DFT-LDA run on rhombohedral CsHgN3O6 [R3] (remark: doubtful: it includes the strain energy of another functional's geometry) finished: E_f = -0.94 eV/atom
hybrid DFT (HSE06) run on monoclinic BaSrGeS4 [P2_1/m], -1.6% uniaxial strain along [100] finished: average volume per atom = 26.7 A^3/atom
DFT (r2SCAN) run on tetragonal Ta5Nb3 [P4/mmm], +1.5% biaxial strain in the (001) plane finished: relative change in the (001) interplanar spacing = -1.591 %
PET-OMat-S (machine-learned potential) run on tetragonal MgNiGa [I4mm] finished: c44 = 67.34 GPa, Poisson's ratio (Hill) = 0.286, polycrystalline longitudinal sound velocity = 4.843 km/s, polycrystalline transverse sound velocity = 2.650 km/s, Debye temperature Θ_D from the average sound velocity = 358.0 K
SOGGA run on rhombohedral HgCd3Se2Te2 [R3m], -1% biaxial strain in the (10-10) plane finished: strain energy per atom = 1.371 meV atom⁻¹, ⟨σ_∥⟩ (tension positive) = -0.639 GPa
MN12-SX run on GaSe [Pnnm] finished: calculated band-gap energy = 1.95 eV [experiment: GaSe (P-6m2): band gap = 2.0 eV (300 K)]
DFT (r2SCAN) run on tetragonal Fe2WCSn [P4/mmm], on the lattice of Fe2CrCSn finished: c13 = 120.6 GPa, c33 = 606.4 GPa, c44 = 91.34 GPa, max. atomic spin moment m_s = 2.086 μB, Poisson's ratio (Hill) = 0.290, polycrystalline longitudinal sound velocity = 6.050 km/s
vdW-DF2 run on MgInCoCl6 [P312] finished: calculated minimum direct energy gap = 1.052 eV
MACE-MPA-0 (machine-learned potential) run on cubic NaPb4Ta3O12 [Im-3m] finished: lowest zone-center optical phonon frequency (negative if imaginary) = -206.9 cm⁻¹
DFT-LDA run on ScPS4 [P-1], -1.5% biaxial strain in the (001) plane finished: calculated minimum direct energy gap = 1.686 eV
r2SCAN+rVV10 run on rhombohedral GeBi2Te4 [R-3m], +2% biaxial strain in the (10-10) plane, other dimensions held finished: average nearest-neighbor distance ⟨d_NN⟩ = 3.032 angstrom, shortest Ge–X distance (X in the first shell) = 3.007 angstrom, longest Ge bond length in the first coordination shell = 3.027 angstrom
DFT (PBEsol) run on tetragonal RhAu [I4_1/amd], on the lattice of RhNi finished: density of states within about 0.2 eV of the Fermi energy = 1.369 states/eV per atom, average Fermi velocity = 3.217 10⁵ m/s
PET-OMat-S (machine-learned potential) run on CSe2 [P42/mnm] (remark: doubtful: it includes the strain energy of another functional's geometry) finished: total energy with respect to the Pnma structure = 1.34 meV atom⁻¹
PET-OMat-S (machine-learned potential) run on trigonal CoCuAl [P3m1] finished: average volume per atom = 12.7 A^3/atom
vdW-DF2 run on rhombohedral Cu2VCl6 [R3] finished: max. atomic spin moment m_s = 1.466 μB
vdW-DF run on Bi3SbSTe5 [R3m] (remark: doubtful: it includes the strain energy of another functional's geometry) finished: E_f = -0.18 eV/atom